DFT results

At the r2SCAN+D3(BJ) level, a sheet of In2SeS in P3m1 (3 layers) shows a calculated energy gap of 1.32 eV.

At the r²SCAN level, α-hexaboron monoxide shows a calculated energy gap of 2.10 eV.

As measured, BN (P-6m2) has an optical gap of 6.15 eV (nanostructure, 1 layer, 4 K, deep-UV reflectance contrast). According to HSE06@PBE, a free-standing 2D crystal of hexagonal boron nitride in P-6m2, hexagonal (2-layer) has a calculated energy gap of 5.71 eV.

According to r²SCAN, monoclinic MoCrTi4N6 in C2/m, monoclinic has a calculated energy gap of 0.00 eV.

At the PBEsol level, cubic AlAg2Sc (110) in Fm-3m, cubic (4.6 Å thick) shows a calculated energy gap of 0.00 eV.

Experiment gives bulk SnS2 (4-layer polytype, P63mc) a band gap of 2.22 eV (optical absorption). At the HSE06@PBE level, a free-standing 2D crystal of 4H-tin(IV) sulfide in P63mc, hexagonal (4-layer) shows a calculated energy gap of 2.03 eV.

When ZrNCl (R-3m) is measured, the band gap is 2.5 eV. According to HSE06, β-zirconium chloronitride has a calculated energy gap of 2.78 eV.

Experiment gives bulk Si3N4 (amorphous) a band gap of 5.0 eV (stoichiometric). At the HSE06@PBE level, β-trisilicon tetranitride (0001) (5.9 Å thick) shows a calculated energy gap of 3.57 eV.

In the lab, bulk AlN (adamantine, P63mc) shows a band gap of 6.2 eV (300 K). At the PBEsol+D3 level, aluminium nitride (10-10) (16.2 Å thick) shows a calculated energy gap of 2.81 eV.

Experimentally, bulk Ga2O3 (α, corundum, R-3c) has a band gap of 5.1 eV. According to PBEsol, α-gallia (0001) in R-3c, rhombohedral (9.0 Å thick) has a calculated energy gap of 2.91 eV.

As measured, bulk CdS (sphalerite, F-43m) has a band gap of 2.42 eV (298 K). According to HSE06@PBE, zinc-blende cadmium(II) sulfide (110) (10.3 Å thick) has a calculated energy gap of 2.47 eV.

Measurements on bulk RuSi0.5Ge0.5 (alloy, P213) find a band gap of 0.2 eV (electrical transport). According to HSE03, monoclinic Ru2GeSi (001) in P21, monoclinic (9.5 Å thick) (remark: doubtful: the step to a band edge, which was taken from another method's bands, may not hold here) has a calculated energy gap of 0.23 eV.

As measured, bulk MgO (Fm-3m) has a band gap of 7.8 eV. According to PBEsol, magnesia (110) (16.4 Å thick) has a calculated energy gap of 2.19 eV.

According to GW (G₀W₀@PBE), tetragonal GaInHgTe4 in I-4, tetragonal has a calculated energy gap of 0.98 eV.

At the r2SCAN+D4 level, tetragonal Ga3AsSb2 (100) in I-4m2, tetragonal (8.5 Å thick) shows a calculated energy gap of 0.69 eV.

When bulk HfO2 (P21/c) is measured, the band gap is 5.9 eV. At the PBEsol level, o-hafnium dioxide (100) in Pca21, orthorhombic (5.2 Å thick) shows a calculated energy gap of 2.15 eV.

At the PBE0@PBE level, the (110) surface of GeSiO4 in I41md (4.3 Å film) shows a calculated energy gap of 5.79 eV.

When bulk SnO2 (P42/mnm) is measured, the band gap is 3.54 eV. At the PBE level, rutile stannic oxide (001) in P42/mnm, tetragonal (6.5 Å thick) shows a calculated energy gap of 0.79 eV.

According to PBE, monoclinic Al4GaN5 (100) in C2/m, monoclinic (16.8 Å thick) has a calculated energy gap of 0.00 eV.

According to PBE+D3(BJ), cubic BiInCs2Cl6 in Fm-3m, cubic has a calculated energy gap of 1.32 eV.

At the HSE06@PBE level, rhombohedral GaBN2 (11-20) in R3m, rhombohedral (5.8 Å thick) shows a calculated energy gap of 3.28 eV.

At the PBEsol level, scheelite-type hafnium germanate (001) (7.8 Å thick) shows a calculated energy gap of 3.68 eV.

According to rev-vdW-DF2, trigonal InBNSb in P3m1, trigonal has a calculated energy gap of 0.00 eV.

According to PBEsol, cubic InAl3P4 in P-43m, cubic has a calculated energy gap of 1.64 eV.